crystal & space group & system & measured & functional & calculated minimum vertical band gap [eV] \\
\hline
MgCd$_2$S$_3$ (magnesium cadmium sulfide) & P-3m1, No. 164 & (0001) in-plane biaxial strain of +3% & - & DFT-HSE06 & 2.492 \\
ordered Hg$_{0.5}$Mg$_{0.5}$S & P3m1, No. 156 & - & - & GW (G₀W₀@PBE) & 1.539 \\
w-boron nitride & P6$_3$mc, No. 186 & - & BN (hexagonal (h-BN), P63/mmc): smallest direct gap 6.45 eV (film, doped, 300 K, photocurrent excitation spectroscopy) & DFT-HSE06 & 9.963 \\
Al$_3$GaP$_3$Sb & Cm, No. 8 & at a pressure of 4 GPa & - & MN12-SX & 1.125 \\
P2Se3 & P-3m1 & - & - & r2SCAN+D3(BJ) & 0.511 \\
MgCdZn$_2$O$_4$ (magnesium cadmium zinc oxide) & I-4m2, No. 119 & (001) in-plane biaxial strain of +2% & - & PBEsol+D3(BJ) & 1.890 \\
CsInMo$_2$O$_8$ (cesium indium molybdenum oxide) & P-3m1, No. 164 & - & - & DD-RSH-CAM & 8.415 \\
Zn$_4$SeSPo$_2$ & I-4, No. 82 & - & - & HSEsol & 1.298 \\
ordered Ga$_{0.25}$Al$_{0.75}$N & R-3m, No. 166 & (0001) in-plane biaxial strain of -2% & Ga0.25Al0.75N (alloy, wurtzite, P63mc): band gap 5.25 eV (film, 300 K, deep-UV photoluminescence) & TM & 4.314 \\
Zn$_5$CdSSe$_5$ & Cm, No. 8 & under +2.4% shear between [001] and [010] & - & DD-r2SCANH & 2.798 \\
K2RbScI6 & R3 & - & - & DFT-HSE06 & 3.900 \\
ScBaSiF & P4/nmm, No. 129 & - & - & evGW0@PBEsol & 1.808 \\
Mg$_4$CdZnO$_6$ (magnesium cadmium zinc oxide) & C2/m, No. 12 & - & - & r2SCAN+D3(BJ)-ATM & 3.340 \\
PbMgSSe & P-6m2, No. 187 & - & - & r2SCAN+rVV10 & 1.426 \\
BiIn$_2$Pt$_4$Ti$_4$Sb & I-4, No. 82 & +3% strain applied along the [110] axis & - & DD-r2SCANH+SOC & 0.971 \\
perovskite KTO & - & - & smallest direct gap 4.35 eV (single crystal, spectroscopic ellipsometry) & DD-r2SCANH & 4.860 \\